Computed values

tetragonal cadmium zinc selenide (CdZn3Se4) (P-4m2), under biaxial strain of +0.75% in the (110) plane by PBEsol => calculated electronic band gap 0.89 eV [measured: CdZn3Se4 (alloy, F-43m): band gap 2.46 eV (film, 15 K, photoluminescence)]
orthorhombic aluminum niobate (Cmmm), uniaxial strain ε = -1.5% along [100] by DD-PBE0 => calculated electronic band gap 3.37 eV
orthorhombic Mg3HfZr2Ir3Al3 (Imm2) by GW (G₀W₀@HSE06) => calculated electronic band gap 1.62 eV
tetragonal Mg-Pt-Al compound MgPt2Al (I4/mmm), keeping the MgPt2In lattice by HISS+SOC => calculated electronic band gap 0.00 eV